Simulation summary

Formula, Symmetry, System, experimental value, Functional, Remark, Result
CuInSn, R3m, -, -, r2SCAN, -, density 7.652 g/cm³; mean distance to the nearest neighbour 2.720 Å; lattice constant a 3.422 Å; lattice constant c 19.08 Å; mean distance from the Cu site to its 12 nearest neighbours 3.071 Å
Pd₃Fe₇, C2/m, -, -, PET-OMat-S (machine-learned potential), -, bulk modulus 127 GPa
YNiIn, P-62m, "+3% biaxial strain in the (10-10) plane, other dimensions held", -, OFR2, -, density of states within about 0.2 eV of the Fermi level 0.831 states/eV per atom
ordered Mg₀.₂₅Cd₀.₂₅Hg₀.₅S, P3m1, lattice fixed to that of MgCdHg₂Se₄, -, PBEsol0, -, computed smallest direct gap 1.393 eV
MnSeTe, P3m1, -, -, PBEsol, -, density of states within about 0.2 eV of the Fermi level 0.396 states/eV per atom; mean Fermi velocity 4.856 10⁵ m/s; spin polarisation near the Fermi level 63.25 %; largest spin moment on one atom 3.646 μB
mu-Ta₇Co₆, -, at a pressure of 1.5 GPa, -, EAM (force field), -, volume 14.5 Å³ per atom
In₃VO₇, R3m, -1% (0001) biaxial strain, -, HSE06, -, computed band gap 4.31 eV
AgPtCuAl₅, P4mm, "+1.5% uniaxial deformation along [001], cell otherwise fixed", -, EAM (force field), doubtful: it relaxed to a cell whose proportions differ from the given one's by over 8%, "energy relative to the unstrained cell 1.075 meV/atom; uniaxial stress, positive in tension 1.422 GPa"
ZrTi₂W, P4/mmm, -, -, WC, -, volume 17.5 Å³ per atom
YPt2Ge2, P4/nmm, at 12 GPa, -, HSE06, -, computed band gap 0.00 eV
LaPdCuZn, R3m, -, -, PBEsol, -, lowest optical phonon at the zone centre (negative if imaginary) 86.83 cm⁻¹
Sr₂SiPtO₆, I4/m, -, -, N12, -, elastic constant C33 229.5 GPa; elastic constant C44 64.19 GPa; Poisson's ratio (Hill average) 0.325; longitudinal speed of sound in a polycrystal 6.196 km/s; transverse speed of sound in a polycrystal 3.157 km/s; elastic Debye temperature 474.5 K
V₃HfSSe₇, Cm, -, -, r2SCAN+rVV10, -, density 5.944 g/cm³; mean distance to the nearest neighbour 2.477 Å; lattice constant a 24.90 Å; lattice constant b 3.471 Å; lattice constant c 6.096 Å; β of the conventional cell 103.7 °
NaAlSiSe4, I-4, -, -, DSH, -, computed band gap 4.74 eV
NpCo2Ge2, I4/mmm, -, -, LDA, -, density of states within about 0.2 eV of the Fermi level 2.116 states/eV per atom; spin polarisation near the Fermi level 72.62 %; largest spin moment on one atom 3.281 μB
NaClF6, R-3, -, -, LDA, -, volume 11.3 Å³ per atom
CuSn₂Te₃, Immm, +1.2% uniaxial strain parallel to [100], -, PET-OMAD-S (machine-learned potential), -, volume 26.6 Å³ per atom
Sc₃Zr₃VBi₂, P6̄2m, -, -, r2SCAN, -, energy of formation -0.30 eV per atom
VSb₂S₆, R3, -, -, PBEsol+DMFT, -, largest lasting moment of a d shell in the paramagnet 0.357 μB; largest instantaneous moment of a d shell 1.862 μB; mass enhancement of the quasiparticles 1.183
Nb₆NiAg, Pm3̄, -, -, LDA, -, density of states within about 0.2 eV of the Fermi level 1.286 states/eV per atom
xenotime-type ScPO₄, -, +1.6% uniaxial strain parallel to [100], "unstrained ScPO4 (I41/amd): optical gap 7.5 eV (powder, exciton peak in VUV luminescence excitation spectrum)", mBJ, -, computed band gap 5.68 eV
Co2Ru2GeSi, P4mm, -, -, SevenNet-l3i5 (machine-learned potential), -, energy of formation -0.11 eV per atom
Ru₃Co, Imm2, -, -, HSE06, -, computed band gap 0.00 eV
NbMo2S3Se3, P3m1, -, -, r2SCAN+rVV10, -, density of states within about 0.2 eV of the Fermi level 0.303 states/eV per atom